Calculated properties

We ran HSE06+D3 on BaSm₂Ti₄O₁₂ (Pm, monoclinic) and found that its volume is 11.8 Å³ per atom. In the lab, YSi2 (P6/mmm) shows a volume of 17.53 Å³/atom (diffraction). We ran LAK on YSi2 (P6/mmm) and found that its volume is 19.2 Å³ per atom.